DFT results

In experiments on WS2 (single-layer 2H, P63/mmc), the hole mass is 0.45 m_e (monolayer, doped, 85 K, ARPES). hexagonal WS2 (tungsten disulfide) in P6_3/mmc, No. 194 ((0001)-plane biaxial strain: +2.4%) was studied in PBE+D3(BJ), where its hole mass (harmonic mean over directions) equals 0.564 m_e, its energy relative to the unstrained cell equals 17.74 meV/atom and its mean in-plane stress, positive in tension equals 6.665 GPa.
Within DFT (PBE), monoclinic ordered Ge1.5Si1.5N4 in C2, No. 5 (ε_[100] = -1%, uniaxial) is found to have an electron effective mass of 0.35 electron masses.
Within DFT (PBE), Nb3W2Mo in P3m1 (+0.8% uniaxial strain along [11-20]) is found to have a volume of 16.9 Å³ per atom.
When GaP (P63mc) is measured, the band gap is 2.19 eV (nanostructure, film, 10 K, photoluminescence excitation). Within PBE0@PBE, wurtzite gallium phosphide (ε_[11-20] = +0.8%, uniaxial) is found to have a theoretical smallest direct gap of 2.736 eV.
CdZn4S5 in R3m (+1.2% biaxial strain in the (10-10) plane) was studied in DFT (PBEsol), where its volume equals 20.5 Å³ per atom.
Experiment gives PbTe (rocksalt, Fm-3m) a smallest direct gap of 0.32 eV (300 K). orthorhombic PbTe (lead telluride) in Cmcm, No. 63 was studied in DFT-LDA, where its theoretical smallest direct gap equals 0.754 eV.
When unstrained HfO2 (phase not stated) is measured, the band gap is 5.8 eV. Within DFT (PBE), t-hafnium oxide (ε_[100] = +3%, uniaxial) is found to have a theoretical band gap of 4.55 eV.
Measurements on unstrained AgBr (phase not stated) find an electron mass of 0.288 m_e (4.2 K). Within DFT-LDA, zincblende silver bromide ((001)-plane biaxial strain: +1%) is found to have an electron effective mass of 0.18 electron masses.
rhombohedral ordered Cd0.4Zn0.6O in R3m, No. 160 was studied in DFT (PBEsol), where its density equals 6.176 g/cm³, its mean distance to the nearest neighbour equals 2.002 Å, its lattice constant a equals 3.331 Å, its lattice constant c equals 42.05 Å and its mean distance from the Cd site to its 4 nearest neighbours equals 2.168 Å.
An isolated sheet of BiSbTe3 was studied in r2SCAN+D3(BJ) (remark: doubtful), where its ionization energy equals 5.31 eV.
Within DFT (PBE), YSc2InN4 in I-4m2 (-2% biaxial strain in the (001) plane) is found to have an electron effective mass of 0.28 electron masses.
Within PET-OMat-S (machine-learned potential), trigonal SnC (tin carbide) in P3m1, No. 156 is found to have a volume of 16.4 Å³ per atom.
Ba2ZrPbO6 in P4/mmm (+2% uniaxial strain along [001]) was studied in r2SCAN meta-GGA, where its volume equals 15.4 Å³ per atom.
Within DFT (PBEsol), AuNiIn8 in C222 is found to have a lowest optical phonon at the zone centre (negative if imaginary) of 37.34 cm⁻¹.
hexagonal ordered Ta0.2Nb0.8N in P-6m2, No. 187 (ε_[11-20] = +1%, uniaxial) was studied in PET-OMat-S (machine-learned potential), where its volume equals 11.1 Å³ per atom.
Experimentally, SrHfO3 (Pm-3m) has a band gap of 6.1 eV (cubic perovskite). cubic strontium hafnate in Pm-3m, No. 221 was studied in DFT-LDA, where its theoretical band gap equals 3.63 eV.